Simulation summary

## molybdenum (P4132, cubic), nonmagnetic calculation
r2SCAN meta-GGA results
mean atomic volume: 16 Å³/atom
lab value: Mo (Im-3m): volume = 15.59 Å³/atom (diffraction)

## Ru2IrO7 (Pnma, orthorhombic)
r²SCAN+rVV10 results
mean atomic volume: 11 Å³/atom

## NdTiTe3 (Pnma, orthorhombic)
r²SCAN+rVV10 results
formation enthalpy: -1.3 eV atom⁻¹

## BiTa2S7 (C2/m, monoclinic)
r²SCAN+rVV10 results
magnetization M: 0.0 μB per atom

## B5C2N5 (P3m1, trigonal), (11-22) surface plane
r2SCAN meta-GGA results
remark: may be polar
surface formation energy: 3.5 J/m^2

## Sr2B (P2/m, monoclinic)
r2SCAN meta-GGA results
calculated electronic band gap: 0.0 eV

## Lu3O4 (Fd-3m, cubic)
r2SCAN meta-GGA results
formation enthalpy: -3.4 eV atom⁻¹

## WNiB (Pnma, orthorhombic), (112) surface plane, nonmagnetic calculation
r2SCAN meta-GGA results
surface formation energy: 3.1 J/m^2

## Mo4Fe3Si5 (Amm2)
r2SCAN meta-GGA results
magnetization M: 0.0 μB per atom

## CaCoCrWSe6 (P1, triclinic)
r2SCAN meta-GGA results
remark: the magnetic order is undecided
magnetization M: 0.0 μB per atom

## Ti3VFe4Sb4 (P-43m, cubic)
r2SCAN meta-GGA results
largest local moment: 2.03 Bohr magnetons
μ_0M: 0.16 T
magnitude of the spin polarization at the Fermi level: 91 %

## Ca2RuO5 (P21/c, monoclinic)
r2SCAN meta-GGA results
mass density: 4.49 g/cm³
energy relative to the most stable decomposition products: 50 meV atom⁻¹
cohesive energy per atom: 5.25 eV atom⁻¹

## ZnIn2P2Te (Imm2, orthorhombic)
r²SCAN+rVV10 results
incompressibility: 64 GPa

## Sc2Te2S (P-1)
r²SCAN+rVV10 results
mean atomic volume: 27 Å³/atom

## TiMn7Ni8Sb8 (F-43m, cubic)
r2SCAN meta-GGA results
incompressibility: 114 GPa

## TlInO3 (R-3, rhombohedral)
r2SCAN meta-GGA results
mean atomic volume: 14 Å³/atom